Simulation summary

At the PBEsol level, rock-salt TiN in Fm-3m shows a DOS within ~0.2 eV of E$_{F}$ of 0.420 states/eV per atom and a ⟨v$_{F}$⟩ of 7.113 10⁵ m/s. According to HSE06@PBE, monoclinic Ge$_{9}$Si$_{5}$ in Cm has a calculated largest energy gap near the Fermi level of 1.003 eV and a calculated energy gap between occupied and unoccupied states of 1.003 eV. As measured, SiO2 (P42/mnm) has an optical gap of 8.75 eV (single crystal, 290 K, optical absorption threshold). At the r2SCAN level, orthorhombic tridymite (SiO$_{2}$) in C222$_{1}$ shows a calculated direct gap E$_{g}$,dir of 6.172 eV. At the PBEsol level, the (100) surface plane of tetragonal NaZnAs in P4/nmm (6.2 Å thick film) shows a surface energy per unit area of 0.59 J m-2. At the PBE level, InGaScAlO6 in Cm shows a CBM effective mass of 0.33 m0. At the PBEsol level, the neutral La vacancy ($\mathrm{V_{La}}$) in hexagonal La$_{2}$O$_{3}$ in P$\bar{3}$m1 (biaxially strained by +1.5% in the (0001) plane, cell of 30 atoms) shows a net magnetic moment of the simulation cell (spin only) of 3 μ_B and a maximum atom-resolved spin moment of 0.304 μ_B. At the LDA level, a sheet of MnI2 in P-3m1 (3 layers) (remark: not the ground state) shows an energy of cleavage of 0.14 J m-2. According to PBEsol, the (100) surface plane of tetragonal BVS$_{4}$ in I$\bar{4}$ (10.1 Å thick film) has a surface energy per unit area of 0.26 J m-2. At the r2SCAN level, tetragonal Cd$_{4}$MgZn$_{3}$Te$_{8}$ in I$\bar{4}$m2 (remark: doubtful: it includes the strain energy of another functional's geometry) shows an E$_{form}$ of -0.61 eV/atom. At the PBEsol level, SiGe5 in P21 shows a crystallographic density D$_{x}$ of 5.432 g/cc, an avg. NN distance r$_{NN}$ of 2.446 Å, an a-axis length of 5.877 Å, a lattice parameter b of 5.869 Å, a lattice parameter c of 6.935 Å and a cell angle beta (conventional cell) of 90.19 degrees. According to r2SCAN, the (001) surface of Pd3Ni in C2/c (4.4 Å film) has a DOS within ~0.2 eV of E$_{F}$ of 0.782 states/eV per atom, a spin polarisation near the Fermi level of -48.67 % and a maximum atom-resolved spin moment of 1.183 μ_B. At the PBE level, a vanadium atom occupying a Hf lattice site (next to 2 C and 1 N) in monoclinic Hf$_{2}$Ti$_{2}$CN in Pm (doped with 25% vanadium) shows an a-axis length of 5.118 Å, a lattice parameter b of 3.150 Å, a lattice parameter c of 5.118 Å, a mean distance between the dopant and its 3 nearest neighbours of 2.088 Å and a volume change per atom of -4.527 %. At the PBEsol level, neutral Pd on the Na site ($\mathrm{Pd_{Na}}$) in trigonal Na$_{2}$PdC$_{2}$ in P$\bar{3}$m1 (biaxial ε$_{∥}$ = -2%, (0001) plane in the ordered lattice's basis, cell size 30 atoms) shows a mean outward NN displacement Δr around the defect of -0.332 Å and a maximum host-atom displacement Δr$_{max}$ of 0.346 Å. According to PBE, the (110) surface of rock-salt ScN in Fm-3m (8.0 Å film) has an avg. NN distance r$_{NN}$ of 2.165 Å, a vertical distance between the film's topmost and bottommost nuclei of 6.212 Å and a shortest interatomic contact of 2.134 Å. At the PBEsol level, NbZrTiN3 in Fmm2 shows a DOS within ~0.4 eV of E$_{F}$ of 0.422 states/eV per atom. According to PBE, the (010) surface of Al2PSb in Cm (10.4 Å film) has a CBM depth below vacuum of 4.45 eV. At the PET-OMAD-S (machine-learned potential) level, monoclinic In$_{3}$Ga$_{2}$As$_{5}$ in Cm shows a cell volume per atom of 25.9 Å³/atom. At the HSE06@PBE level, the (111) surface plane of antifluorite K$_{2}$Te (4.8 Å thick film) shows a CBM depth below vacuum of 1.32 eV. According to PBE, the (010) surface plane of orthorhombic Ga$_{3}$P$_{2}$As in Imm2 (11.8 Å thick film) has a CBM depth below vacuum of 4.12 eV. According to PBEsol, Mo$_{2}$GaC MAX phase has a DOS within ~0.4 eV of E$_{F}$ of 0.580 states/eV per atom. At the LDA level, the (111) surface plane of L12 Pt$_{3}$Zn in Pm$\bar{3}$m (8.9 Å thick film) shows a DOS within ~0.2 eV of E$_{F}$ of 0.887 states/eV per atom. At the RPBE level, Se substituting for Te in ZrSiTe in P4/nmm (1 in 16) (remark: doubtful: it includes the strain energy of another functional's geometry) shows a substitution energy E$_{sub}$ of -0.62 eV. According to HSE06, the (001) surface plane of cubic IrSi in P2$_{1}$3 (4.7 Å thick film) (remark: doubtful: the step to a band edge, which was taken from another method's bands, may not hold here) has a calculated band-gap energy of 0.45 eV. At the MACE-MPA-0 (machine-learned potential) level, the (110) surface plane of cubic YAuPb in F$\bar{4}$3m (7.1 Å thick film) shows a surface energy per unit area of 0.85 J m-2. According to HSE06@PBE, tetragonal HfSnSi$_{2}$O$_{8}$ in I$\bar{4}$m2 has a calculated band-gap energy of 4.77 eV. At the r2SCAN level, the (001) surface plane of monoclinic Nb$_{2}$W$_{5}$ in C2/m (10.5 Å thick film) (remark: doubtful: it includes the strain energy of another functional's geometry) shows a surface energy per unit area of 3.54 J m-2. At the PET-OMAD-S (machine-learned potential) level, YAlInN3 in P3m1 shows a cell volume per atom of 11.7 Å³/atom. According to PBEsol, the neutral N vacancy ($\mathrm{V_{N}}$) (site 1 of 2) in rhombohedral Al$_{5}$N$_{2}$P$_{2}$As in R3m (30 atoms per supercell) has a mean outward NN displacement Δr around the defect of 0.184 Å and a maximum host-atom displacement Δr$_{max}$ of 0.913 Å. At the PBE+D3(BJ) level, trigonal TaWS$_{2}$Se$_{2}$ in P3m1 shows an a-axis length of 3.289 Å and a lattice parameter c of 12.35 Å. In experiments on Fe (Im-3m), the longitudinal speed of sound is 5920 m/s (acoustic wave velocities), the transverse speed of sound is 3240 m/s (298 K, Armco iron) and the Debye temperature is 453 K (calorimetric, fitted to heat capacity curve). According to PET-OMat-S (machine-learned potential), bcc Fe in Im-3m has a longitudinal wave speed c$_{L}$ in a polycrystal of 5.326 km/s, a shear sound speed (polycrystalline) of 3.162 km/s and a Debye temperature from elastic constants of 463.3 K. At the PBE level, the neutral In vacancy ($\mathrm{V_{In}}$) in rhombohedral ScInN$_{2}$ in R$\bar{3}$m (vs. pure elements, 32 atoms/cell) shows a formation enthalpy of 4.30 eV. According to PBE, the (100) surface plane of orthorhombic WMoGe$_{2}$Si$_{2}$ in Cmmm (4.7 Å thick film) has a DOS within ~0.2 eV of E$_{F}$ of 0.715 states/eV per atom.